Simulation summary

When Ra2SrCaBr8 (C2/m) (+2% uniaxial strain along [010]) is calculated with r2SCAN, the volume per atom is 37 Å^3/atom.
We ran BEEF-vdW on monoclinic Ca<sub>2</sub>P<sub>2</sub>O<sub>7</sub> (C2/m, No. 12) and found that its effective mass of electrons is 0.53 mₑ.
When rock-salt InN (Fm-3m) is calculated with PBEsol+SOC, the calculated energy band gap is 0.0 eV. When InN (phase not stated) is measured, the band gap is 0.7 eV (298 K, low doping, approximate).
We ran PBEsol+DMFT on orthorhombic TiZnAl (Immm, No. 71) and found that its largest screened d-shell local moment in the paramagnetic phase is 0.142 μB, its largest unscreened (instantaneous) d-shell local moment is 1.709 μB and its quasiparticle mass renormalization is 1.203.
We ran r2SCAN on orthorhombic TaRuAgNi (Pmmm, No. 47) and found that its electron-phonon resistivity at 300 K is 15 micro-ohm cm.
We ran r2SCAN on rhombohedral Mg<sub>2</sub>Sc<sub>2</sub>Cu<sub>3</sub> (R-3m, No. 166) and found that its basal-plane resistivity due to electron-phonon scattering at 300 K is 34.08 micro-ohm cm, its ρ<sub>c</sub> (phonon-limited, 300 K) is 23.13 micro-ohm cm, its λ<sub>e</sub>-ph is 0.347 and its electron mean free path (EMFP) at 300 K is 6.091 nm.
When CuAl4Si (R-3m) is calculated with PET-OMat-S (machine-learned potential) (remark: without LO-TO splitting), the highest optical phonon frequency at Γ is 311 cm⁻¹.
We ran MACE-MPA-0 (machine-learned potential) on PbHg4Te5 (Imm2) and found that its enthalpy of formation is -0.2 eV atom⁻¹.
We ran HSE06 on tetragonal Sr<sub>4</sub>SnS<sub>5</sub> (I4/mmm, No. 139) and found that its calculated energy band gap is 1.2 eV.
When cubic LiRh<sub>2</sub>Al (Fm-3m, No. 225) is calculated with optB86b-vdW, the average DOS within approximately ±0.2 eV of the Fermi level is 0.685 states/eV per atom and the average Fermi velocity is 5.537 10⁵ m/s.
When TaGeSi (F222) is calculated with PBEsol, the electron-phonon resistivity at 300 K is 32 micro-ohm cm. When TaGeSi (P6222) is measured, the resistivity is 60 μΩ cm (298 K).
We ran r2SCAN on monoclinic Sr<sub>2</sub>As<sub>2</sub>O<sub>2</sub>Te<sub>2</sub>Se (C2/m, No. 12) and found that its volume per atom is 24 Å^3/atom.
We ran HSE06+BSE on NaLuO2 (P63/mmc) and found that its n(589 nm) with excitonic effects is 1.995.
When trigonal SrLaPt<sub>2</sub>P<sub>2</sub> (P-3m1, No. 164) is calculated with LDA, the volume per atom is 21 Å^3/atom.
When monoclinic Rb<sub>2</sub>TiBr<sub>4</sub>I<sub>2</sub> (C2/m, No. 12) is calculated with PET-OMat-S (machine-learned potential), the lowest q = 0 optical phonon frequency ν<sub>opt</sub> (minus sign if imaginary) is 12.32 cm⁻¹.
We ran r2SCAN on Al3GaS3Se3 (R3) and found that its calculated energy band gap is 1.6 eV.
We ran PET-MAD-S 1.6 (machine-learned potential) on rhombohedral MgZnGa<sub>4</sub>O<sub>8</sub> (R3m, No. 160) (remark: without LO-TO splitting) and found that its highest optical phonon frequency at Γ is 712 cm⁻¹.
When TiPt5 (Cmmm) is calculated with r²SCAN+SOC, the enthalpy of formation is -0.6 eV atom⁻¹.
We ran optPBE-vdW on hexagonal ZrO (uniaxially strained by +1.6% along [1-100]) and found that its volume per atom is 13 Å^3/atom. Experimentally, unstrained ZrO (Fm-3m) has a volume of 12.33 Å³/atom (diffraction).
We ran HSE06 on hexagonal Ni<sub>2</sub>Ge (P6<sub>3</sub>/mmc, No. 194) (+2% biaxial strain parallel to (0001)) (remark: without LO-TO splitting) and found that its highest optical phonon frequency at Γ is 275 cm⁻¹.
We ran HSE12s on Ta6NiPt3 (Amm2) and found that its average DOS within approximately ±0.2 eV of the Fermi level is 0.629 states/eV per atom.
We ran LDA+U+SOC on Na2MoOF5 (I4mm) and found that its calculated energy band gap is 2.7 eV.
When orthorhombic BaCaHgSb<sub>2</sub> (Cmc2<sub>1</sub>, No. 36) is calculated with SevenNet-0 (machine-learned potential), the lowest q = 0 optical phonon frequency ν<sub>opt</sub> (minus sign if imaginary) is 25.27 cm⁻¹.
We ran r²SCAN+SOC on orthorhombic Hf<sub>3</sub>TaCN<sub>3</sub> (Immm, No. 71) and found that its enthalpy of formation is -1.5 eV atom⁻¹.